Simulation summary

In experiments on FeAl (Pm-3m), the formation enthalpy is -50 kJ/mol (thermochemical measurement).
Task: estimate the DFT (LDA) result for cubic iron monoaluminide (FeAl) (space group Pm-3m, #221).
Answer: ΔEf -0.43 eV atom⁻¹

Q: What does revPBE0 give for cubic RhTiLiGe (space group F-43m, #216)?
A: The calculated electronic band gap is 2.60 eV.

Task: estimate the DFT-PBEsol result for Sr2CaPd3Si6 (space group C2/m).
Answer: ΔEf -0.65 eV atom⁻¹

Q: What does r2SCAN50 give for CaAg2Te2 (space group P-3m1)?
A: The calculated min. direct gap is 4.121 eV.